Simulation summary

With PBEsol, we obtain for Mn₃Sn₂O₂ (R-3m, rhombohedral) an average volume per atom of 14.4 Å³ per atom.

With LDA, we obtain for CoNiAgCu (Pmm2, orthorhombic) (uniaxially strained by +1% along [001]) a DOS near E_F (about ±0.2 eV) of 1.140 states/eV per atom, a ⟨v_F⟩ of 2.377 10⁵ m/s, a spin polarisation of the electronic states near the Fermi level of -64.42 %, a highest spin moment of any atom of 1.549 μ_B, a magnetocrystalline anisotropy energy (positive for an easy axis) of 0.068 meV atom⁻¹ and a MAE per unit volume (positive for easy-axis anisotropy) of 0.913 MJ/m³.

Calculations on Pt₂Al (Pnma, orthorhombic) (biaxially strained by -2.4% in the (010) plane) with r²SCAN yield a maximum first-shell bond length around aluminum of 2.928 Å and an ε_zz (z normal to the (010) plane) of 2.674 %.

With LDA, we obtain for PbZnTe2 (R3m) (+2% biaxial strain in the (0001) plane, other dimensions held) a conduction-band effective mass of 0.29 m_0.

With rev-vdW-DF2, we obtain for Sn₂TiS₆ (P-31m, trigonal) a formation energy from the elements of -0.75 eV atom⁻¹.

With rVV10, we obtain for ScBi₂Se₄ (R-3m, rhombohedral) an average volume per atom of 27.5 Å³ per atom.

Calculations on 1T-tantalum disulfide (uniaxially strained by -2.25% along [11-20]) with PBEsol yield a DOS near E_F (about ±0.2 eV) of 0.490 states/eV per atom and a ⟨v_F⟩ of 5.400 10⁵ m/s.

Calculations on a sheet of Sn2S3Se with PBEsol yield a conduction-band effective mass of 0.35 m_0.

With r²SCAN, we obtain for Ca₂Pt₂Al (Immm, orthorhombic) a DOS near E_F (about ±0.2 eV) of 0.380 states/eV per atom.

Calculations on Pu₂Pd₂In (P4/mbm, tetragonal) with HSE06 (remark: not the ground state) yield a DOS near E_F (about ±0.2 eV) of 0.498 states/eV per atom, a spin polarisation of the electronic states near the Fermi level of -1.18 % and a highest spin moment of any atom of 4.798 μ_B.

Calculations on MgCdGe (F-43m) with PBEsol yield an average volume per atom of 21.7 Å³ per atom.

With PBEsol, we obtain for NaInMoF₆ (P312, trigonal) (constrained to the NaInTiF₆ lattice) a second-order elastic constant C44 of 12.78 GPa, a highest spin moment of any atom of 1.671 μ_B, a Poisson's ratio from the Hill-averaged bulk and shear moduli of 0.359, a speed of sound (longitudinal, polycrystalline) of 3.138 km s⁻¹, a transverse wave speed c_T in a polycrystalline solid of 1.473 km s⁻¹ and a Debye temperature Θ_D from the average sound velocity of 192.4 K.

With rigid-ion Morse (force field), we obtain for post-perovskite magnesium metagermanate (Cmcm, orthorhombic) (biaxially strained by +1% in the (001) plane) a strain energy of 2.360 meV atom⁻¹ and an average in-plane stress (σ_xx + σ_yy)/2 (tensile > 0) of 3.905 GPa.

Calculations on SbAl₆P₇ (R3m, rhombohedral) with r²SCAN yield an average volume per atom of 21.7 Å³ per atom.

With r²SCAN, we obtain for V5Se4 (I4/m) an average volume per atom of 16.0 Å³ per atom.

Calculations on LiHf₂Cl₆ (P-31m, trigonal) (at p = 1 GPa) with BLYP yield a DOS near E_F (about ±0.2 eV) of 0.888 states/eV per atom.

With r²SCAN, we obtain for WMoCo₂ (P4/mmm, tetragonal) a K_0 of 290 GPa.

With r²SCAN, we obtain for ZnHg₂Te₃ (Cmc2₁, orthorhombic) a formation energy from the elements of -0.31 eV atom⁻¹.

Calculations on ilmenite nickel titanate (at p = 4 GPa) with WC yield a highest spin moment of any atom of 1.518 μ_B. In experiments on NiTiO3 (ilmenite, R-3) at ambient pressure, the ordered moment is 2.25 μB (for Ni).

Calculations on MgZrPt (P-62m) with LDA yield a DOS near E_F (about ±0.2 eV) of 0.733 states/eV per atom.

Calculations on LaY2Sc3O9 (Cm) with HSE06 yield an average distance from the Sc site to its 6 nearest neighbors of 2.195 Å.

Calculations on AlMoN₂ (Pmma, orthorhombic) with LDA (remark: doubtful: it includes the strain energy of another functional's geometry) yield a formation energy from the elements of -1.12 eV atom⁻¹.

With rMS-RPBEl, we obtain for Mo3RhPt2 (P3m1) a DOS near E_F (about ±0.2 eV) of 0.946 states/eV per atom.

Calculations on C12H4N2Te2 (P-1) with r2SCAN+D3(BJ) yield a volumetric mass density of 2.572 g/cm^3, an average distance from each atom to its closest neighbor of 1.284 Å, an a-axis length of 4.068 Å, a b of 8.114 Å, a unit cell dimension c of 17.08 Å and an average distance from the Te site to its 2 nearest neighbors of 2.045 Å.

With r²SCAN, we obtain for BaLaFeTaO₆ (I-4, tetragonal) (uniaxially strained by -2.4% along [100]) a net magnetic moment μ of 0.40 μ_B/atom.

Calculations on cubic SrVO₃ (Pm-3m, cubic) with RPA@r2SCAN yield a formation energy from the elements of -2.95 eV atom⁻¹.

Calculations on UPt₄Ag (F-43m, cubic) with PBEsol (remark: doubtful: the cells may be in different spin or electronic states, so their differences needn't come from the stated change) yield a DOS near E_F (about ±0.2 eV) of 1.224 states/eV per atom.

Calculations on copper cadmium tin selenide (I-4, tetragonal) (constrained to the Cu₂ZnSnSe₄ lattice) with SCAN0 yield a computed minimum direct band gap of 1.400 eV. As measured, unstrained Cu2CdSnSe4 (I-42m) has a band gap of 0.89 eV.

Calculations on CdGa₄Sb₄S (R3m, rhombohedral) (uniaxially strained by +2.4% along [11-20]) with HSE06 yield an average volume per atom of 28.6 Å³ per atom.

With HSEsol, we obtain for ZrTiN₂ (C2, monoclinic) a DOS near E_F (about ±0.4 eV) of 0.331 states/eV per atom.

With PBEsol, we obtain for LiBa2CuAs2 (P-6m2) a K_0 of 48 GPa.

Calculations on KTlHg2Sb2 (P-3m1) with vdW-DF2 yield a lowest Γ-point phonon frequency excluding acoustic modes (imaginary reported as negative) of 16.84 cm-1.